Computed values

hcp In by PBE+D3(BJ) -> atomic volume 26 A^3/atom; vs observed: In (I4/mmm): volume 25.49 Å³/atom (diffraction)
Ti3Zn (space group Pm-3m) by revPBE -> atomic volume 17 A^3/atom
PbTi2SnO6 (space group No. 123) by PET-OMat-S (machine-learned potential) -> atomic volume 12 A^3/atom
CrVO3 (space group R3c) by PET-OMat-S (machine-learned potential) -> atomic volume 11 A^3/atom
Co (space group Im-3m) by DFT (r2SCAN) -> atomic volume 11 A^3/atom; vs observed: Co (Fm-3m): volume 11.17 Å³/atom (diffraction)
Mg2CuZnO4 (space group No. 160) by DFT (PBE) -> atomic volume 10 A^3/atom
Nb3VO8 (space group No. 10) by SevenNet-0 (machine-learned potential) -> atomic volume 12 A^3/atom
GeSi5 (space group P3m1), -1% uniaxial strain along [0001] by Tersoff (force field) -> atomic volume 20 A^3/atom
Si3GeGa2 (space group No. 22) by PET-OMat-S (machine-learned potential) -> atomic volume 17 A^3/atom
Ge7Si (space group No. 156) by GFN1-xTB (tight binding) -> atomic volume 24 A^3/atom
wurtzite CdS, (0001) plane strained biaxially by -1.6% by DFT (LDA) -> atomic volume 24 A^3/atom; vs observed: unstrained CdS (P63mc): volume 25.12 Å³/atom (diffraction)
α-cristobalite-like CO2 (space group P41212) by SCAN -> atomic volume 7 A^3/atom; vs observed: CO2 (Pa-3): volume 14.82 Å³/atom (150 K, diffraction)
2H-SiGe, (0001) plane strained biaxially by +3.6% by MACE-MPA-0 (machine-learned potential) -> atomic volume 23 A^3/atom
Pt4GeSi (space group C2/m) by DFT (PBEsol) -> atomic volume 16 A^3/atom
HfZr2SiO8 (space group No. 35) by PBE+U -> atomic volume 12 A^3/atom
Sr2TiSnO6 (space group No. 99) by DFT (LDA) -> atomic volume 12 A^3/atom
ZrWMo2N4 (space group No. 10), +1.5% strain applied along the [010] axis by PET-MAD-S 1.6 (machine-learned potential) -> atomic volume 11 A^3/atom
Ru2RhCo (space group P2/m) by DFT (LDA) -> atomic volume 12 A^3/atom
HfVS4 (space group No. 164) by rev-vdW-DF2 -> atomic volume 20 A^3/atom
BiSbCl (space group No. 8) by PET-OMAD-S+D3(BJ) (machine-learned potential) -> atomic volume 28 A^3/atom
HgSnBi2 (space group No. 160) by DFT (PBEsol) -> atomic volume 38 A^3/atom
Ga3PAs2 (space group P3m1) by PBE+D3(BJ) -> atomic volume 22 A^3/atom
Li2IrReO6 (space group R3), +1% biaxial strain in the (0001) plane by DFT (PBEsol) -> atomic volume 10 A^3/atom
MgCl2 (space group No. 136) by SCAN -> atomic volume 22 A^3/atom; vs observed: MgCl2 (P-3m1): volume 22.68 Å³/atom (diffraction)